Calculated properties

Crystal & Space group & System & Method & Result & experiment \\
\hline
B4GaMg & P6/mmm & - & DFT (r2SCAN) & crystallographic density Dx 4.091 g cm⁻³; mean distance to the closest neighbouring atom 2.002 angstrom; unit cell dimension a 3.069 angstrom; lattice constant c 6.832 angstrom; average nearest-neighbor distance at the 12-coordinate Ga site 2.432 angstrom & - \\
Zr3TiC2Sn2 & P3m1 & - & DFT-PBEsol & min. optical phonon freq. at Γ (imag. as negative) 67.97 cm-1 & - \\
Ga2Ir & C2/m & - & DFT (r2SCAN) & cell volume per atom 15.4 Å^3/atom & Ga2Ir (Cmcm): volume 15.32 Å³/atom (diffraction) \\
AgCuGa3Ni3 & Pmm2 & - & DFT (r2SCAN) & electronic DOS in a window of about ±0.2 eV centered on the Fermi energy 0.464 states/eV per atom & - \\
CrRaS2 & P4/nmm & - & DFT-PBEsol & single-crystal elastic constant C13 18.09 GPa; single-crystal elastic constant C33 109.1 GPa; single-crystal elastic constant C44 17.09 GPa; maximum local spin moment 3.400 Bohr magnetons; magneto-crystalline anisotropy energy per atom (positive values indicate an easy axis) 0.111 meV atom⁻¹; magneto-crystalline anisotropy energy (MAE) per volume (positive values favour an easy axis) 0.739 MJ/m³ & - \\
Ti3Al & Pm-3n & - & PBEsol+DMFT & theoretical energy gap 0.00 eV & Ti3Al (P63/mmc): band gap 0 eV (metallic, no gap) \\
CrV2CN2 & Fmmm & -1% biaxial strain in the (001) plane & DFT-PBEsol & cell volume per atom 8.4 Å^3/atom & - \\
CuIrNbRu & Pmmm & - & revTPSS & electronic DOS in a window of about ±0.2 eV centered on the Fermi energy 0.914 states/eV per atom; ⟨vF⟩ 2.865 10⁵ m/s & - \\